{"formula": "amorphous Ga-Zn oxide (Ga:Zn = 5:1)", "case": "O atom (bonded to 3 Ga at 1.90 to 1.98 Å), defect-free, quenched sample 2", "xc": "DFT (r2SCAN)", "remark": "such values missed their lab check; a learned potential made the glass", "¹⁷O quadrupolar coupling constant C_Q [MHz]": 5.86, "quadrupole asymmetry parameter η": 0.26}
{"formula": "ZrPtAl", "sg": "P-62m, hexagonal", "case": "r2SCAN structure", "xc": "r²SCAN + Boltzmann transport with a constant relaxation time", "remark": "this method missed its lab check on Hall coefficients for a constant mean free path; so anisotropic that a polycrystal's value can lie far from the mean", "initial slope dρ_H/dB of the ordinary Hall resistivity for B ∥ a at 295 K (negative if electron-like) [×10⁻¹⁰ m³/C]": 5.46, "ordinary Hall coefficient R0 in the low-field limit (T = 295 K, H ∥ c, negative for electrons) [×10⁻¹⁰ m³/C]": 14.6, "orientationally averaged weak-field ordinary Hall coefficient at 295 K [×10⁻¹⁰ m³/C]": 8.51}
{"formula": "dried a-SiO2 surface (strained, exposed Si, 1.4 free OH nm⁻²)", "case": "band of the rock of CH3 bonded to Si (mixed with the antisymmetric Si-C stretch of CH3 bonded to Si; the 3rd highest in wavenumber of 3 such; 3 modes per cell) at the reacting site after the step O-H* + SiMe3(NMe2) → O-SiMe3* + HNMe2, 1.5 nm² cell", "xc": "rev-vdW-DF2", "remark": "not checked against measurements; one small patch, and a learned potential made the glass; the product may have lower forms", "absolute IR intensity A per cell (E-field perpendicular to the surface) [km/mol]": 1.6}
{"formula": "gaseous AlCl2(NC4H8)", "case": "name: dichloro(pyrrolidino)aluminium", "xc": "binary-encounter-Bethe (BEB) theory on Hartree-Fock orbitals with an ωB97M-V threshold", "remark": "not checked against measurements", "maximum total electron-impact ionization cross section [Å²]": 20.2, "peak position of the electron-impact ionization cross section [eV]": 74}
{"formula": "the reaction CC(CF3)O* → CF3CO* + C* on Ir(211)", "xc": "harmonic transition-state theory on RPBE//rev-vdW-DF2", "log10 of the forward rate coefficient in s⁻¹ at 200 °C": 4.1, "log10 of the forward rate coefficient in s⁻¹ at 300 °C": 5.7, "log10 of the forward rate coefficient in s⁻¹ at 400 °C": 6.8, "log10(k_rev/s⁻¹) at 300 °C, per site at unit coverages": 0.0}
{"formula": "β-gallium oxide", "sg": "C2/m, monoclinic", "case": "C dopant on a Ga site, tetrahedral Ga site, charge +1, C relaxed off the site, no free-carrier scattering, averaged over directions", "xc": "PBEsol (partly with r²SCAN force constants) + T-matrix and Boltzmann transport", "remark": "the same calculation in r2SCAN missed its lab check on dopants that give free carriers; the defect's scattering is probably a little low", "lattice contribution to the thermal conductivity at 300 K with 1 × 10¹⁷ defects per cm³ [W/(m·K)]": 17.0, "phonon thermal conductivity at 300 K and a defect density of 1 × 10¹⁸ cm⁻³ [W/(m·K)]": 16.9, "lattice thermal conductivity κl (300 K, 1e19 defects/cm³) [W/(m·K)]": 16.5, "lattice thermal conductivity (LTC) with 1 × 10^20 defects/cm^3 at T = 300 K [W/(m·K)]": 13.8, "lattice thermal conductivity at 300 K for a defect concentration of 1 × 10²¹ cm⁻³ [W/(m·K)]": 7.56}
{"formula": "hydroxylated monoclinic HfO2(-111), with 2.3 terminal OH and 2.3 bridging OH per nm²", "case": "F atom (bonded to S, and to Hf of the surface) of intact adsorbed SF6, coverage 0.76 per nm²", "xc": "r²SCAN ΔSCF on r²SCAN+rVV10 geometries", "remark": "not checked against measurements", "F 1s binding-energy shift excluding final-state relaxation, relative to F bound to S in gaseous SF6 [eV]": 0.53}
{"formula": "dissociation of adsorbed CF3C(O)CC(O)CF2O into adsorbed CF3C(O)CC(O)CFO and F on Cu(111)", "xc": "rev-vdW-DF2", "C-F bond length in the transition state (breaking bond) [Å]": 1.66, "magnitude of the imaginary vibrational wavenumber at the saddle point, slab kept rigid [cm^-1]": 124, "net Bader charge on the adsorbate in the activated complex [e]": -1.81, "ZPE difference between transition state and initial state [eV]": -0.04}
{"formula": "InGaZnO4", "sg": "P2/m", "case": "Ga on Zn's site next to a vacancy of In, Ga and Zn ordered in rows, charge -1, spin 1/2, on the In site with 6 O at a mean 2.19 Å, about Cs symmetry, nucleus: In with 6 O at 2.11 to 2.29 Å, 3.97 Å from the atom with the most spin, mean of 2 alike", "xc": "DD-PBE0 on HSE06 geometries", "e²Qq/h of ¹¹⁵In [MHz]": -136, "net unpaired spin inside the atomic Voronoi polyhedron [electrons]": 0.000}
{"formula": "gas-phase reaction [CoCl2]2 → 2 CoCl2", "xc": "a collision-limit estimate on ωB97M-V//PBE0-D3(BJ)", "remark": "not checked against measurements; spin-contaminated; a ground state's spin is unsure", "maximum possible log10 k∞ at 200 °C, k∞ in s⁻¹": 3.6, "maximum possible log10 k∞ at 300 °C, k∞ in s⁻¹": 6.0, "maximum possible log10 k∞ at 400 °C, k∞ in s⁻¹": 7.7}
{"formula": "H-terminated Si(001)-(2×1) except at the reaction site", "case": "reaction Cl* + H* → HCl(g) (recombinative desorption; both atoms leave one Si atom) with both atoms from the first of two neighbouring top atoms that aren't dimerised (SiH-Cl and SiH-H), 2.36 nm² cell", "xc": "ωB97M-V//r²SCAN+rVV10", "remark": "not checked against measurements", "reaction energy including product desorption [eV]": 2.58, "energy change of reaction up to the adsorbed products [eV]": 2.36, "energy cost of desorbing the gaseous product from the surface [eV]": 0.22}
{"formula": "layered hexagonal (held flat) Ga0.75Sc0.25N with Al on 25% of the cation sites", "case": "stress-free, one quasi-random Ga24Sc12Al12N48 cell", "xc": "DFT-PBEsol", "unit-cell parameter a [Å]": 3.414, "lattice parameter c [Å]": 4.449}
{"formula": "GaN(10-10) clean surface", "case": "reaction HfCl4 → HfCl3* + Cl* (dissociative adsorption), 0.99 nm² cell", "xc": "HSE06-D3(BJ)//r²SCAN+rVV10", "remark": "not checked against measurements", "binding energy before reaction (negative if bound) [eV]": -4.37, "E(product) − E(separated reactants) [eV]": -4.04}
{"formula": "Hf(NEt2)4 adsorbed on Mo(110), with half a layer of O in threefold hollows (2×1)", "case": "coverage 0.55 per nm², intact", "xc": "vdW-DF2", "remark": "at best metastable, as a reacted form is lower in r2SCAN+rVV10", "shortest bond length between an Hf atom of the adsorbate and an O atom of the surface [Å]": 2.41}
{"formula": "tetragonal polymorph of ZrO2 (P42/nmc) with cerium replacing 6.25% of the host cations", "case": "clamped to the polar phase's (001) plane at +2% biaxial strain, in its own lowest orientation, one quasi-random Zr30Ce2O64 cell", "xc": "HSE06 on r²SCAN+rVV10 geometries", "remark": "not checked against measurements; the tetragonal cell is distorted, and is tetragonal only on average", "calculated energy band gap (counting any defect levels) [eV]": 4.16}
{"formula": "anatase TiO2", "sg": "I41/amd", "case": "Se on O's site", "xc": "DFT (r2SCAN)", "Bader charge of the Se atom in charge state +6 [e]": 2.06, "Bader charge of the Se atom in charge state +2 [e]": 0.09, "Bader charge of the Se atom in charge state 0 [e]": -0.74}
{"formula": "tetragonal (P42/nmc) ZrO2 with Bi on 18.8% of the cation sites and compensating vacancies on 4.69% of the O sites", "case": "stress-free, one quasi-random Zr26Bi6O61 cell", "xc": "DFT (r2SCAN)", "remark": "not checked against measurements; the tetragonal cell is distorted, and is tetragonal only on average; the cell is held, and may deform if free", "direction-averaged optical permittivity": 5.31}
{"formula": "Si3N4", "sg": "P63/m", "case": "β-Si3N4-type structure, in tension along [10-11], other stresses relaxed", "xc": "DFT (r2SCAN)", "tensile Cauchy stress σ at a strain of 26.2% [GPa]": 62.6, "tensile Cauchy stress σ at a strain of 27.5% [GPa]": 57.9}
{"formula": "TiCl4 adsorbed on diamond(100)-(2×1), with one H on each dimer atom", "case": "coverage 0.99 per nm², intact", "xc": "r²SCAN+rVV10", "remark": "the gap nearly closes, so it's sensitive to the cell and method", "sum of the net atomic Bader charges over the adsorbate [e]": -0.02, "adsorption-induced vacuum level shift [eV]": 0.09}
{"formula": "the aqueous equilibrium [VO(H3SiO4)(OH)(H2O)3]⁺ ⇌ [VO(H3SiO4)(OH)2] + 2 H2O + H⁺", "case": "ligand, in any protonation state: silicate", "xc": "PBE0-D3(BJ)/SMD//B3LYP-D4 with 12 explicit outer waters", "remark": "the same calculation in ωB97M-V/SMD missed its lab check; the method's mean absolute error on like measurements is 2.2 log units", "pK_a at 25 °C": -9.6}
{"formula": "SiH2N(C(CH3)(NCH3))(CH3)* → SiHN(C(CH3)(NCH3))(CH3)* + H* on the Co/Si-terminated CoSi(100) surface", "xc": "harmonic transition-state theory on rev-vdW-DF2", "remark": "this method missed its lab check on barriers", "log10 of the forward rate coefficient in s⁻¹ at 200 °C": 10.0, "log10 of the forward rate coefficient in s⁻¹ at 300 °C": 10.6, "log10 of the forward rate coefficient in s⁻¹ at 400 °C": 11.1, "log10(k_rev/s⁻¹) at 300 °C, per site at unit coverages": 13.1}
{"formula": "amorphous In-Ga-Zn-O (In:Ga:Zn = 1:1:4)", "case": "Zn atom (with a share of the trapped electrons; neighbours O at 1.92 and 1.97 Å; nearest metal Zn at 2.39 Å; 1.49 Å from the defect) at an O vacancy (charge 0; the missing O was bonded to 4 Zn; nearest metals Zn at 1.5 Å, Zn at 1.8 Å, Zn at 1.9 Å, Zn at 2.8 Å and Zn at 3.3 Å)", "xc": "DFT (r2SCAN)", "remark": "such values missed their lab check; a learned potential made the glass", "nuclear quadrupole coupling constant C_Q of ⁶⁷Zn [MHz]": 37.0, "quadrupole asymmetry parameter η": 0.61}
{"formula": "gas-phase ion-pair formation e⁻ + TiCpF3 → TiF3⁻ + Cp⁺ + e⁻", "xc": "ωB97M-V//ωB97X-D3(BJ)", "remark": "not checked against measurements", "reaction threshold energy from thermochemistry at 0 K [eV]": 10.24}
{"formula": "Hf_Zn + H near the interface of amorphous HfO2 on amorphous InGaZn4O7", "case": "2.1 Å into the amorphous InGaZn4O7 from interface 1", "xc": "DFT (r2SCAN)", "remark": "one site in one model; binding against interstitial H probably comes from the glass's unlike sites, not an attraction; not checked against measurements", "binding energy versus interstitial H 5.8 Å into amorphous InGaZn4O7, positive if bound, EF at the center of the a-InGaZn4O7 band gap [eV]": 0.57}
{"formula": "substrate-free ZrO2 film with a thickness of 5 cation layers, cut parallel to the (111) plane of the polar Pca21 crystal", "case": "polar axis c, with 2 H2O taken up on each face per 46 Å² cell", "xc": "one-shot HSE06 on r²SCAN+rVV10 orbitals and geometries", "remark": "not checked against measurements; it may have no barrier to the lower form; sensitive to the arrangement of H; only metastable; the k-mesh can miss a band edge", "ionisation potential at the positive polar surface [eV]": 6.67, "IP (P⁻ surface) [eV]": 7.95, "depth of the conduction band minimum below the vacuum level of the positive polar face [eV]": 1.96, "EA of the negatively polarized surface [eV]": 3.24, "calculated energy band gap (counting any surface states) [eV]": 4.71}
{"formula": "YCo2Si2", "sg": "I4/mmm, tetragonal", "xc": "RPBE", "a-axis lattice constant [Å]": 3.9061, "c [Å]": 9.8294, "experiment": "a = 3.888, c = 9.734 Å (powder, X-ray diffraction)"}
{"formula": "Ti_4 on bare β-Mo2N-type tetragonal W2N(001)", "case": "unreacted with the surface", "xc": "DFT-PBEsol", "remark": "the same calculation in r2SCAN+rVV10 missed its lab check; rests on an intact structure that is metastable against reacting with the surface; the surface is metastable, as it has a lower form", "energy of the heaped or upright form less the flat-lying form [eV]": 3.19}
{"formula": "gas-phase dissociative electron attachment e⁻ + PtMe → Pt + CH3⁻", "xc": "ωB97M-V//ωB97X-D3(BJ)", "remark": "not checked against measurements; a ground state's spin is unsure", "reaction threshold energy from thermochemistry at 0 K [eV]": 2.89}
{"formula": "single Mo adatom on Ru(0001) with Si in a quarter of its top layer", "xc": "transition-state theory on PBEsol", "remark": "not checked against measurements; the added element's arrangement is assumed", "hopping rate per path in the easiest direction at 25 °C [s⁻¹]": 350, "hopping rate per path in the easiest direction at 100 °C [s⁻¹]": 37000, "hopping rate per path in the easiest direction at 250 °C [s⁻¹]": 7.3e+06, "hopping rate per path in the easiest direction at 400 °C [s⁻¹]": 1.4e+08}
{"formula": "first intermediate in the aqueous cleavage of the Si-Ge bond of Si(GeH3)3-GeH3 (a cluster model of SiGe) by F⁻", "case": "3 further explicit waters, etchant at 1 mol/L, associative path; at this point: adduct", "xc": "ωB97M-V/SMD//B3LYP-D4", "Wiberg index of the scissile Si–Ge bond to the leaving group": 0.95, "IAO atomic charge at the Si centre [e]": 0.38, "IAO partial charge of the leaving germanium atom [e]": 0.21, "Si-F Wiberg bond order (new bond)": 0.29}
{"formula": "a shorted capacitor of wurtzite AlN (0001) between Mo(110) electrodes", "case": "8 cation planes thick, bcc Mo strained to fit the film, abrupt single-domain model, polarized from bottom to top, with one N moved from the film's outermost layer into the electrode at the bottom interface, one per 42 Å², neutral cell, planes counted from the interface that the polarization points away from", "xc": "r²SCAN+rVV10", "remark": "not checked against measurements", "out-of-plane polar cation–anion displacement in cation layer 8 [Å]": 0.64}
{"formula": "La-substituted Al0.83Sc0.17N in the layered hexagonal phase, kept flat, with La at 2.08% cation-site occupancy", "case": "stress-free, one quasi-random Al39Sc8LaN48 cell", "xc": "r²SCAN+rVV10", "remark": "not checked against measurements", "unit-cell parameter a [Å]": 3.382, "lattice parameter c [Å]": 4.256}